Computed values

Formula, Symmetry, Case, Theory, Average volume per atom [Å³ per atom], lab value
LiO, "P-6m2, hexagonal", at 8 GPa, PET-OMAD-S (machine-learned potential), 7.5, LiO (P63/mmc) at ambient pressure: volume 8.37 Å³/atom (diffraction)
Hf2VC, P63/mmc, -, HSE06, 16.3, -
omeiite (OsAs2), "Pnnm, orthorhombic", -, SevenNet-l3i5 (machine-learned potential), 17.5, volume 16.82 Å³/atom (diffraction)
Fr2PdPtO4, "Amm2, orthorhombic", -, PET-MAD-S 1.6 (machine-learned potential), 25.2, -